Computed values

TM gives a Cr dopant on an Ag site (Cr_Ag) in Ag1 C1 N1 O1 in Cmcm (on 1 of 8 sublattice sites) (remark: doubtful: the moment doesn't fit the electron count, so bands are partly filled on this k-mesh) a calculated widest gap in the density of states around EF of 0.473 eV and a calculated HOMO-LUMO gap of 0.000 eV. Experiment gives undoped Ag1 C1 N1 O1 (Cmcm) an optical gap of 4.0 eV (optical).

HSE06 gives a Cl dopant on an O site (Cl_O) (site 1 of 3) in O3 Pb1 Sn1 in C2/c (on 1 of 24 sublattice sites) a calculated widest gap in the density of states around EF of 2.131 eV and a calculated HOMO-LUMO gap of 0.000 eV. In the lab, undoped O3 Pb1 Sn1 (Fd-3m) shows a band gap of 2.8 eV (powder, UV-vis diffuse reflectance).

HSE06 predicts that a neutral Li interstitial (Li_i) in F1 Gd1 S1 in P4/nmm (24-atom supercell) (remark: doubtful: the run may have ended in a false, metastable or unconverged electronic or spin state) has a calculated widest gap in the density of states around EF of 1.850 eV, a calculated HOMO-LUMO gap of 0.000 eV and a total spin moment per cell of 56.25 Bohr magnetons. In the lab, undoped F1 Gd1 S1 (P4/nmm) shows a band gap of 2.53 eV (optical absorption edge).

r²SCAN+rVV10 predicts that a Cl dopant on a S site (Cl_S) (next to 3 Mg and 1 Zn) in Mg1 S3 Zn2 in P6_3mc (16.7% Cl substitution) (remark: doubtful: the moment doesn't fit the electron count, so bands are partly filled on this k-mesh) has a calculated widest gap in the density of states around EF of 0.848 eV and a calculated HOMO-LUMO gap of 0.000 eV.

PBEsol predicts that neutral antisite Hg on the S sublattice (Hg_S) (site 1 of 4) in Hg1 S4 Se2 Zn5 in P1 (24-atom supercell) has a calculated widest gap in the density of states around EF of 0.650 eV and a calculated HOMO-LUMO gap of 0.246 eV.

PBEsol gives Mn substituting for Sc (4-fold site) in Sc3Al3N2O6 in C2/m (1 in 6) a calculated widest gap in the density of states around EF of 1.185 eV and a calculated HOMO-LUMO gap of 0.391 eV.

HSEsol gives neutral antisite Se on the S sublattice (Se_S) (site 2 of 5) in a sheet of Hf2 S5 Se1 Sn1 (27-atom supercell) a calculated widest gap in the density of states around EF of 1.584 eV and a calculated HOMO-LUMO gap of 1.584 eV.

HSE06 gives InAl3As2Sb2 in Cm a calculated widest gap in the density of states around EF of 1.212 eV and a calculated HOMO-LUMO gap of 1.212 eV.